According to DFT (PBEsol), the Co-Al compound CoAl2 (space group P-3m1) (4 GPa) has a N(E) within ~0.2 eV of EF of 0.594 states/eV per atom, a ⟨vF⟩ of 4.667 10⁵ m/s, a spin polarisation of the electronic states near the Fermi level of -1.35 % and a maximum local spin moment of 0.447 μB. At the DFT (PBE) level, Sn2GeSe3 (space group P-3m1) (+4.5% shear deformation between [11-20] and [0001]) shows an E_strained − E_unstrained of 7.775 meV per atom and a shear stress component of 2.121 GPa. According to AM05, zirconium nitride (ZrN) (space group P63/mmc) (uniaxial [0001] strain of +0.5%) has a N(E) within ~0.2 eV of EF of 0.269 states/eV per atom. At the PBE+D3(BJ) level, Al4TeSeS2 (space group P3m1) (-1.5% uniaxial strain along [1-100]) (remark: doubtful: the gap is so narrow that the bands may be crossed or inverted) shows a calculated Eg (direct) of 0.951 eV. Experiment gives SrSiN2 (P21/c) a volume of 13.71 Å³/atom (150 K, diffraction). At the rev-vdW-DF2 level, SrSiN2 (space group P-6m2) shows a volume per atom of 21 Å3/atom. At the GFN1-xTB (tight binding) level, gallium aluminum phosphide (Ga5AlP6) (space group P3m1) (ε_biax = +1% in the (0001) plane) shows a volume per atom of 23 Å3/atom. When MgZn2O3 (alloy, P63mc) is measured, the band gap is 3.99 eV (film, optical transmission). At the HSE06@PBE level, magnesium zinc oxide (MgZn2O3) (space group P3m1) (ε_biax = -4.5% in the (10-10) plane) shows a calculated electronic band gap of 2.8 eV. According to DFT (PBE), barium strontium titanium oxide (Ba2SrTi3O9) (space group P-3m1) (uniaxial [11-20] strain of -1%) has an electron effective mass of 0.59 m_e.